Computed values

Calculations on C7H4Br2S (P21/m, no. 11) with SevenNet-0+D3(BJ) (machine-learned potential) (remark: doubtful: it relaxed to a cell whose proportions differ from the given one's by over 8%) yield a mean atomic volume of 14.3 A^3/atom.
With MACE-MPA-0 (machine-learned potential), we obtain for Na2VS2F (C2/m, no. 12) a mean atomic volume of 16.8 A^3/atom.
Calculations on Cs2CdZnF6 (I4/mmm) with HSE06 yield a mean atomic volume of 16.7 A^3/atom.
With r²SCAN+D3(BJ), we obtain for CrCl2 (Cmc21) (remark: not the ground state) a mean atomic volume of 22.7 A^3/atom. When CrCl2 (Pnnm) is measured, the volume is 23.00 Å³/atom (diffraction).
With PBEsol, we obtain for ScAlSi2 (P-3m1, no. 164) a mean atomic volume of 17.4 A^3/atom.
With LDA, we obtain for AsSeI (C2/m, no. 12) a mean atomic volume of 28.4 A^3/atom. When AsSeI (P21/c) is measured, the volume is 30.09 Å³/atom (diffraction).
Calculations on C36H32O4 (P-1, no. 2) (under 2 GPa pressure) with rVV10 yield a mean atomic volume of 8.2 A^3/atom. Measurements on C36H32O4 (P-1) at ambient pressure find a volume of 9.74 Å³/atom (293 K, diffraction).
Calculations on AuBr3 (P21/c, no. 14) with rev-vdW-DF2 yield a mean atomic volume of 30.3 A^3/atom.
Calculations on Ti2Ag (I4/mmm, no. 139) with MACE-MPA-0 (machine-learned potential) yield a mean atomic volume of 17.2 A^3/atom.
With r²SCAN+D3(BJ), we obtain for ZrMoS4 (C2/m, no. 12) a mean atomic volume of 19.8 A^3/atom.
Calculations on Y2Rh5P2 (P4/mmm, no. 123) with PET-OMat-S (machine-learned potential) yield a mean atomic volume of 16.3 A^3/atom.
With r²SCAN, we obtain for KAuCl4 (P21/c, no. 14) a mean atomic volume of 28.4 A^3/atom. As measured, it has a volume of 27.61 Å³/atom (diffraction).
With PET-OMAD-S (machine-learned potential), we obtain for Ir3Si (I4/mcm, no. 140) (+3% (001) biaxial strain) a mean atomic volume of 14.0 A^3/atom.
Calculations on Sc4In3Te (Cmmm, no. 65) with PET-OMat-S (machine-learned potential) yield a mean atomic volume of 25.5 A^3/atom.
Calculations on AuCuIn2Pb4 (P3m1, no. 156) with r²SCAN yield a mean atomic volume of 27.0 A^3/atom.
Calculations on Ti3Ru2Fe (P4/mmm, no. 123) with r²SCAN yield a mean atomic volume of 13.9 A^3/atom.